Computed values

* CdPbSeTe(11-20) surface (space group P3m1), 9.2 Å film: LAK ionization energy 4.95 eV
* ordered InAs0.5Sb0.5(11-20) surface (space group P3m1), 6.8 Å film: revPBE+D3(BJ) ionization energy 4.93 eV
* ordered SnS1.5Se0.5, neutral selenium on the sulfur site (Se_{S}) (site 1 of 3) in a sheet, 36-atom cell: PBEsol ionization energy 6.13 eV
* GeCrTe3, aluminum incorporated on the chromium sublattice (Al_{Cr}) in a sheet, 25% Al: PBE ionization energy 4.98 eV
* Cd5S2Se2Te(100) surface (space group Imm2), 4.3 Å film: PBEsol ionization energy 5.76 eV
* beta-Si3N4 (space group P63/m), (0001) surface, 4.4 Å film: AM05 ionization energy 5.76 eV
* HfSi4C5 (space group I-4), (100) surface, 14.1 Å film: r2SCANh (remark: doubtful: the step to a band edge, which was taken from another method's bands, may not hold here) ionization energy 5.38 eV
* Ge2SSe (space group Cm), (010) surface, 3.8 Å film: LDA ionization energy 5.31 eV; vs experiment: Ge2SSe (alloy, Pnma): ionisation energy = 5.6 eV (XPS)
* CdCl2, Br substituting for Cl in a sheet, 1 in 24: PBEsol ionization energy 7.84 eV
* platinum palladium selenide PtPdSe4 (space group P21/c), (010)-oriented surface, 8.9 Å film: PBE ionization energy 4.69 eV
* indium gallium aluminum nitride InGaAlN3 (space group P21), (100)-oriented surface, 9.8 Å film: PBE0@PBE ionization energy 6.61 eV
* Lu-Au-Sn compound LuAuSn, thin (110)-oriented layer, about 7 Å thick, with Zn for the outermost Au: PBE ionization energy 4.11 eV
* In3AsSb2 (space group Imm2), (010) surface, 6.8 Å film: r²SCAN ionization energy 4.97 eV
* SnGeSSe3 (space group Pm), sheet, 1 layer: LDA (remark: doubtful) ionization energy 5.95 eV
* HfSSe, 2D form: PBE ionization energy 5.68 eV
* Bi3SbTe6, 2D form: HSE06 (remark: doubtful) ionization energy 5.60 eV